DFT results

HSE12s run on Ba2AgO4 (space group #139) finished: computed energy gap = 0.00 eV
BEEF-vdW run on Tl2HgBr4 (space group C2/m) finished: computed energy gap = 2.06 eV
PBEsol+D3(BJ) run on Cd3ZnS3Te (space group #160), (11-20) face, d_slab = 8.3 Å finished: computed energy gap = 1.53 eV
HSE run on scheelite YNbO4, (1 0 1) face, d_slab = 14.0 Å (remark: doubtful: the cells may differ in a second way, such as a distortion that only some of them made, so their differences needn't come from the stated change) finished: computed energy gap = 5.40 eV [experimental value: bulk YNbO4 (C2/c): band gap 4.1 eV (powder, absorption edge and luminescence excitation)]
HSE run on Sc2Pd3Au4 (space group #12) finished: computed energy gap = 0.00 eV
SCAN+rVV10 run on ZrAg4 (space group Immm), (001) surface, 14.5 Å film finished: computed energy gap = 0.00 eV
HSE06+D3(BJ) run on NpOI (space group P4/nmm) (remark: doubtful) finished: computed energy gap = 1.06 eV
HSE run on Cs4RuO4 (space group C2/m), (010) surface, 9.9 Å film finished: computed energy gap = 1.55 eV